mBJ predicts that KOSY (P2/m) has an electron band mass of 0.67 mₑ.
GGA-PBE predicts that the (001) surface plane of GaPt (P213) (film thickness 5.0 Å) has an E_vac − EF of 4.77 eV.
GGA-PBE gives La substituting for Sr in Sr2ZrSnO6 (I4/m) (1 in 6) a cell length a of 5.815 Å, a unit-cell edge length c of 8.402 Å, an avg. dopant–NN distance (8 neighbors) of 2.697 Å and an atomic volume change ΔΩ/Ω0 of 1.622 %.
r²SCAN+SOC predicts that the (100) surface plane of AuSb2Sn2 (Aea2) (film thickness 13.1 Å) has an E_vac − EF of 4.28 eV.
SevenNet-0+D3(BJ) (machine-learned potential) predicts that GeHfO8TiZr (I-4) has a bulk elastic modulus of 211 GPa.
PET-OMat-S (machine-learned potential) predicts that a neutral C interstitial defect (C(i)) in Ce (Fm-3m) (relative to the pure elements, supercell of 27 atoms) has an E_f of 0.00 eV.
r²SCAN+rVV10 gives P substituting for C in Nb2W3C2N3 (P-6m2) (1 in 8) a density of states within about 0.4 eV of the Fermi energy of 0.243 states/eV per atom.
GGA-PBE predicts that the (001) surface plane of Al2Ga (I4/mmm) (film thickness 11.7 Å) has a mean nearest-neighbour (NN) spacing of 2.886 Å, a z_max − z_min of the slab's atomic positions of 10.24 Å and a shortest interatomic distance d_min of 2.830 Å.
GGA-PBEsol gives the (0001) surface plane of In (P63/mmc) (film thickness 13.8 Å) a density of states within about 0.2 eV of the Fermi energy of 0.585 states/eV per atom.
GGA-PBEsol predicts that tetragonal scheelite BiO4V has a mean atomic volume of 12.6 A^3/atom. In the lab, BiO4V (Pbcn) shows a volume of 13.51 Å³/atom (diffraction).
MACE-MPA-0 (machine-learned potential) gives chalcopyrite As2CdGe (I-42d) an E_form of -0.10 eV per atom. In the lab, As2CdGe (I-42d) shows a formation enthalpy of -0.168 eV/atom.
rev-vdW-DF2 predicts that a neutral Re-on-S antisite (site 3 of 4) in NbW2ReS8 (Pmm2) (24-atom cell, from the pure elements) has an E_f of 5.62 eV.
r²SCAN+D3(BJ)-ATM gives a neutral Ga self-interstitial (Ga(i)) in Al3Ga2InN6 (Pm) (relative to the pure elements, supercell of 24 atoms) an E_f of 8.34 eV.
GGA-PBEsol predicts that HfN2Ti (C2/m) has a cell length a of 5.347 Å, a b lattice parameter of 9.285 Å, a unit-cell edge length c of 5.347 Å, a calculated density of 10.12 g cm⁻³, a mean nearest-neighbour (NN) spacing of 2.156 Å and a conventional unit cell angle β of 109.4 °.
GGA-PBE predicts that AlIn2N6Sc3 (Cm) has a mean atomic volume of 14.3 A^3/atom.
HSE06@PBE predicts that the (10-10) surface plane of w-BN (P63mc) (film thickness 13.2 Å) has an electron affinity (EA) of 1.99 eV. In the lab, BN (cubic, F-43m) shows an electron affinity of -0.3 eV.